Simulation summary

zinc-blende HfC [F-43m]; PBEsol (remark: doubtful); average volume per atom: 16 Å3/atom
cubic PbCsBr₃, +1.5% biaxial strain parallel to (001); LDA; average volume per atom: 40 Å3/atom [lab value: unstrained PbCsBr3 (Pm-3m): volume = 40.45 Å³/atom (diffraction)]
LN-type TiZnO₃; PBEsol; average volume per atom: 10 Å3/atom
Ni₃Co₅Fe₈ [P2/m], +0.8% biaxial strain parallel to (001); PBE; average volume per atom: 12 Å3/atom
ordered Sn₀.₂₅Ge₀.₂₅Si₀.₅O₂ [P3m1]; rigid-ion Morse (force field); average volume per atom: 21 Å3/atom
ordered Ge₀.₈₇₅Si₀.₁₂₅ [P3m1]; PET-OMat-S (machine-learned potential); average volume per atom: 23 Å3/atom
D023 TlPd₃; PBEsol; average volume per atom: 16 Å3/atom
Hf₂ScKO₆ [Pmm2]; PBE; average volume per atom: 14 Å3/atom